DFT results

* CdMn2SnO6 (No. 146): r²SCAN atomic volume 11 Å^3/atom
* Mg2Cd3ZnS6 (C222): r²SCAN atomic volume 23 Å^3/atom
* Ba2AuO2Cl (R-3m), +1% biaxial strain in the (11-20) plane: PBEsol atomic volume 25 Å^3/atom
* theta-Al2O3, ε_biax = +2% in the (001) plane: r²SCAN atomic volume 10 Å^3/atom [expt.: unstrained Al2O3 (C2/m): volume = 9.37 Å³/atom (diffraction)]
* Ca3PbS4 (No. 123), at a pressure of 8 GPa: r²SCAN atomic volume 22 Å^3/atom
* ScHf2N3 (No. 164): HSE06 atomic volume 11 Å^3/atom
* RhNiCuSn (No. 216): HSE06 atomic volume 14 Å^3/atom
* Pt2AuMg3 (No. 123), at a pressure of 3 GPa: HSE06 atomic volume 16 Å^3/atom
* Ti2GaO (No. 160): MACE-MPA-0 (machine-learned potential) atomic volume 13 Å^3/atom
* Mo4Pt (No. 166): PET-MAD-S 1.6 (machine-learned potential) atomic volume 16 Å^3/atom
* Sc3Cu2Zn (No. 123), uniaxially strained by +0.5% along [110]: MACE-MPA-0 (machine-learned potential) atomic volume 18 Å^3/atom
* hcp Au (No. 194): LDA atomic volume 17 Å^3/atom [expt.: volume = 17.77 Å³/atom (diffraction)]
* Fe2Pd (No. 65): HISS atomic volume 14 Å^3/atom
* Ag2BiAsO6 (No. 5): PBEsol atomic volume 14 Å^3/atom
* In2AlAs2N (No. 44): LDA atomic volume 21 Å^3/atom
* ZrNiGe2 (No. 129): MACE-MPA-0 (machine-learned potential) atomic volume 16 Å^3/atom